Calculated properties

Task: estimate the HSE06 result for Al$_{3}$LuC$_{3}$ [No. 194].
Answer: calculated band gap 0.71 eV

Q: What does r2SCAN give for Ti$_{2}$ZrN$_{3}$ [No. 71] (under biaxial strain of -0.5% in the (001) plane)?
A: The density of states within about 0.2 eV of the Fermi level is 0.410 states/eV per atom, the energy relative to the unstrained cell is 0.985 meV/atom and the mean in-plane stress, positive in tension is -2.807 GPa.

Q: What does SevenNet-l3i5 (machine-learned potential) give for Al$_{2}$InSc$_{3}$N$_{6}$ [No. 8]?
A: The shear modulus (Hill average) is 89.83 GPa, the Young's modulus (Hill average) is 233.1 GPa, the Poisson's ratio (Hill average) is 0.298, the longitudinal speed of sound in a polycrystal is 7.925 km/s, the transverse speed of sound in a polycrystal is 4.254 km/s and the elastic Debye temperature is 639.6 K.

Task: estimate the PBEsol result for GaInBSb$_{3}$ [No. 156] (remark: doubtful).
Answer: density of states within about 0.2 eV of the Fermi level 0.140 states/eV per atom

In experiments on SnO2 (P42/mnm), the band gap is 3.6 eV (300 K, optical).
Q: What does r2SCAN give for SnO$_{2}$ [No. 137]?
A: The calculated band gap is 1.59 eV.

Task: estimate the PBEsol result for LiCl [P63mc] (-2.4% biaxial strain in the (0001) plane).
Answer: energy relative to the unstrained cell 3.134 meV/atom and mean in-plane stress, positive in tension -0.988 GPa

Q: What does HSE06 give for an isolated sheet of CdMgCl4 (biaxially strained in plane by +1.6%)?
A: The electron affinity is 3.40 eV.

When unstrained SiO2 (P42/mnm) is measured, the highest zone-centre phonon is 966.2 cm⁻¹ (Raman).
Task: estimate the PBEsol result for SiO$_{2}$ [No. 179] (under uniaxial strain of +1.5% in the [0001] direction, other dimensions fixed) (remark: without LO-TO splitting).
Answer: highest zone-center phonon frequency 1219 cm-1

Task: estimate the r2SCAN result for Ti$_{2}$ZrPb$_{3}$O$_{9}$ [No. 65] (under 5 GPa pressure).
Answer: longest distance from Pb to its first shell of neighbours 2.987 Å and change in volume -2.728 %

Q: What does PBE+U give for Sr2WVO6 [Fm-3m]?
A: The lattice constant a is 8.075 Å.

Q: What does PBE+D4 give for CuAuCsCl$_{3}$ [No. 40]?
A: The volume is 28.5 Å³/atom.

Q: What does PBE give for WNb$_{3}$O$_{8}$ [No. 10]?
A: The density of states within about 0.4 eV of the Fermi level is 0.439 states/eV per atom.

In experiments on unstrained TaN (P-62m), a = 5.196, c = 2.911 Å (diffraction). In experiments on unstrained TaN (ε, hexagonal, P-62m), the density is 14.3 g/cm³.
Q: What does PBEsol give for ε-TaN [No. 189] (under biaxial strain of +1.5% in the (0001) plane)?
A: The lattice constant a is 5.261 Å, the lattice constant c is 2.880 Å, the density is 14.07 g/cm³, the mean distance to the nearest neighbour is 2.096 Å, the shortest distance from N to its first shell of neighbours is 2.060 Å and the longest distance from N to its first shell of neighbours is 2.169 Å.

Experiment gives unstrained Se (hexagonal, P3121) a static permittivity of 8.5 (300 K).
Task: estimate the PBE+D3(BJ) result for trigonal Se [P3221] (-1.2% biaxial strain in the (10-10) plane) (remark: doubtful).
Answer: static dielectric constant 25.7

Experiment gives HfN (Fm-3m) a Poisson's ratio of 0.28 (sound velocity). Experiment gives HfN (NaCl type, Fm-3m) a Young's modulus of 464 GPa. Experiment gives HfN (cubic, Fm-3m) a shear modulus of 202 GPa.
Q: What does RPBE give for HfN [F-43m]?
A: The density of states within about 0.2 eV of the Fermi level is 0.323 states/eV per atom, the mean Fermi velocity is 7.397 10⁵ m/s, the shear modulus (Hill average) is 83.83 GPa, the Young's modulus (Hill average) is 219.3 GPa, the energy relative to the rocksalt structure is 223.3 meV/atom and the Poisson's ratio (Hill average) is 0.308.

Task: estimate the PBE result for GeZr2O6 [C2].
Answer: calculated smallest direct gap 4.619 eV

Q: What does LDA give for BiInAg$_{5}$O$_{6}$ [No. 149]?
A: The formation energy is -0.82 eV/atom.

Q: What does r2SCAN give for La5Sb3 [P63/mcm]?
A: The density of states within about 0.4 eV of the Fermi level is 0.946 states/eV per atom.

Measurements on InP (F-43m) find a band gap of 1.41 eV.
Q: What does HSE06 give for InP?
A: The calculated smallest direct gap is 1.216 eV.

Q: What does PBEsol give for AlGa$_{5}$P$_{6}$ [No. 8] (under biaxial strain of -2% in the (001) plane)?
A: The lattice constant a is 6.531 Å, the lattice constant b is 11.31 Å, the lattice constant c is 6.710 Å, the density is 3.976 g/cm³, the mean distance to the nearest neighbour is 2.326 Å and the shortest distance from Ga to its first shell of neighbours is 2.325 Å.

Task: estimate the LDA result for PdPtFe$_{2}$ [No. 65] (under 6 GPa pressure).
Answer: density of states within about 0.2 eV of the Fermi level 0.655 states/eV per atom, mean Fermi velocity 4.304 10⁵ m/s, spin polarisation near the Fermi level -39.86 % and largest spin moment on one atom 2.811 μB

Q: What does PBEsol give for YCuCs$_{2}$Br$_{6}$ [No. 225]?
A: The density is 4.728 g/cm³, the mean distance to the nearest neighbour is 2.885 Å, the lattice constant a is 10.80 Å and the mean distance from the Cu site to its 6 nearest neighbours is 2.635 Å.

Q: What does TPSS give for ReTe$_{2}$ [No. 194]?
A: The density of states within about 0.2 eV of the Fermi level is 0.884 states/eV per atom.

Task: estimate the MACE-MPA-0 (machine-learned potential) result for FeB-type NiY (under biaxial strain of +0.8% in the (001) plane).
Answer: energy relative to the unstrained cell 0.793 meV/atom and mean in-plane stress, positive in tension 0.774 GPa

Task: estimate the PBE result for PdCo$_{3}$ [No. 12] (ferromagnetically ordered).
Answer: density of states within about 0.2 eV of the Fermi level 0.993 states/eV per atom, mean Fermi velocity 3.046 10⁵ m/s, spin polarisation near the Fermi level -72.71 % and largest spin moment on one atom 1.735 μB

Q: What does MACE-MPA-0 (machine-learned potential) give for RuCr$_{2}$AuO$_{4}$ [No. 12] (remark: not the ground state)?
A: The lowest optical phonon at the zone centre (negative if imaginary) is 82.20 cm⁻¹.

Q: What does PBEsol give for InSc$_{7}$N$_{8}$ [No. 12] (under biaxial strain of -1% in the (010) plane)?
A: The calculated band gap is 0.31 eV.

Task: estimate the PET-MAD-S 1.6 (machine-learned potential) result for CoPd3GeSi3 [Pm] (+2% biaxial strain in the (001) plane).
Answer: energy relative to the unstrained cell 7.774 meV/atom and mean in-plane stress, positive in tension 4.220 GPa

Q: What does PET-OMat-S (machine-learned potential) give for B$_{4}$SbAs$_{2}$P [No. 111] (remark: without LO-TO splitting)?
A: The highest zone-center phonon frequency is 753 cm-1.

Q: What does r2SCAN give for V$_{2}$W$_{2}$SeTe$_{7}$ [No. 156] (remark: doubtful: it includes the strain energy of another functional's geometry)?
A: The formation energy is -0.28 eV/atom.

Task: estimate the HSEsol result for calcite-type ScBO$_{3}$.
Answer: calculated smallest direct gap 6.310 eV

Q: What does AM05 give for Al$_{2}$ScLaO$_{6}$ [No. 225] (remark: doubtful: it includes the strain energy of another functional's geometry)?
A: The formation energy is -3.14 eV/atom.